Computed values

Compound  Symmetry  System  Theory  Remark  Bulk modulus [GPa]  measured
hexagonal NbSiC₂  P6₃mc  -  GGA-PBEsol  -  201  -
omeiite (OsAs2)  Pnnm  -  r²SCAN  -  181  -
tetragonal Mn₂IrPd  P4/mmm  -  PET-OMat-S (machine-learned potential)  not the ground state  138  -
tetragonal MoCo₂Al  P4/mmm  same cell size and shape as TiCo₂Al  GGA-PBEsol  -  244  -
trigonal HfTa₂N₃  P-3m1  -  PET-MAD-S 1.6 (machine-learned potential)  -  254  -
tetragonal ordered CaZr₀.₅Ti₀.₅O₃  P4mm  -  rigid-ion Morse (force field)  doubtful: it relaxed to a cell whose proportions differ from the given one's by over 8%  154  -
alpha-Sn  Fd-3m  -  r²SCAN  -  43  bulk modulus = 43 GPa (diamond cubic (alpha))
CsSnI2Br perovskite  P4/mmm  -  GGA-PBEsol  -  19  -
1T-TaSe2  P-3m1  -  PBE+D3(BJ)  -  49  TaSe2 (phase not stated): bulk modulus = 44 GPa
cubic Rb₄TiSe₄  P-43m  -  MACE-MPA-0 (machine-learned potential)  -  14  -
HfSnGe2O8  Cmm2  -  SevenNet-l3i5 (machine-learned potential)  -  195  -
orthorhombic TaAlB₄  Pmmm  -  MACE-MPA-0 (machine-learned potential)  -  278  -